Crystal  Symmetry  System  Theory  Remark  Result  expt.
Sc$_{2}$MoGa$_{3}$  #166  -  SCAN  doubtful: it includes the strain energy of another functional's geometry  ΔE$_{f}$ -0.55 eV per atom  -
WPd$_{2}$Ag  #123  -  EAM (force field)  -  minimum optical phonon frequency ω$_{min}$ at the Γ point (imaginary modes negative) 69.99 cm-1  -
SrIrCuZn  R3m  -  GGA-PBEsol  -  near-Fermi-level density of states (DOS, window half-width ≈ 0.2 eV) 0.449 states/eV per atom; mean Fermi speed 4.785 10⁵ m/s; G$_{H}$ 30.19 GPa; polycrystalline Young's modulus (Hill) 79.43 GPa; stiffness matrix element C11 174.2 GPa; stiffness matrix element C12 80.71 GPa  -
TiNi$_{2}$Al  #225  -  SOGGA  -  volume 12.3 A^3/atom  -
rock-salt InP  #225  under uniaxial strain of -2.25% in the [111] direction  HSE06 hybrid DFT  -  volume 20.4 A^3/atom  unstrained InP (F-43m): volume 25.27 Å³/atom (diffraction)
rhombohedral graphite (C)  #166  ε$_{biax}$ = -0.8% in the (0001) plane  DFT-LDA  -  volume 8.5 A^3/atom  unstrained C (R-3m): volume 8.74 Å³/atom (diffraction)
L12 ZrRh3  Pm-3m  +2.4% biaxial strain in the (111) plane  PET-MAD-S 1.6 (machine-learned potential)  -  minimum optical phonon frequency ω$_{min}$ at the Γ point (imaginary modes negative) 128.8 cm-1  -
Li$_{2}$Ta$_{2}$SeS$_{3}$  #156  -  DD-RSH-CAM+SOC  -  computed band gap 1.09 eV  -
GaAl$_{3}$N$_{3}$P  #8  ε$_{biax}$ = -1.5% in the (010) plane  GGA-PBEsol  -  volume 12.6 A^3/atom  -
MgGeN$_{2}$O$_{8}$  #12  -  MACE-MPA-0+D3(BJ) (machine-learned potential)  doubtful: it relaxed to a cell whose proportions differ from the given one's by over 8%  ΔE$_{f}$ -0.87 eV per atom  -
FeNbO$_{4}$  #65  -  HSE06 hybrid DFT  not the ground state; without LO-TO splitting  maximum zone-center phonon frequency (no LO-TO splitting) 815 cm-1  FeNbO4 (monoclinic, P2/c): highest zone-centre phonon 818 cm⁻¹ (Ag, highest Raman-active mode, Raman spectroscopy)
Sc$_{3}$GaN$_{4}$  #65  ε$_{biax}$ = -1.5% in the (010) plane  r2SCAN meta-GGA  -  minimum optical phonon frequency ω$_{min}$ at the Γ point (imaginary modes negative) 47.13 cm-1  -